Simulation summary

Calculations on a sheet of MoSTe with r2SCAN+D3(BJ)-ATM (remark: doubtful) yield a conduction band minimum below the vacuum level of 5.28 eV. With DFT (PBE), we obtain for SrCuO2 [Cmcm] an average volume per atom of 15.1 Å³ per atom. Calculations on Co4InTl [P-6m2] with PET-OMat-S (machine-learned potential) (remark: without LO-TO splitting) yield a maximum zone-center phonon frequency (no LO-TO splitting) of 239 cm^-1. Calculations on WB4 [Immm] with rev-vdW-DF2 (remark: doubtful: it includes the strain energy of another functional's geometry) yield a formation energy per atom of -0.12 eV/atom. Calculations on Zn4GaAl7 [R3m] with DFT (PBEsol) yield a ρ of 4.124 g/cm3, a mean nearest-neighbor separation of 2.568 Å, a unit cell dimension a of 4.198 Å, a lattice parameter c of 41.16 Å and a mean Zn-site bond distance (CN = 8) of 2.572 Å. With PBE+D2, we obtain for Mo4Se3Te5 [Pm] (remark: doubtful) an effective mass of electrons of 0.53 m₀. With DFT (r2SCAN), we obtain for K2SnCSiO7 [P21/m] an effective mass of electrons of 0.65 m₀. Calculations on ZnGeN2 [P-6m2] with DFT-LDA yield an average volume per atom of 12.3 Å³ per atom. Experimentally, ZnGeN2 (Pna21) has a volume of 11.40 Å³/atom (diffraction).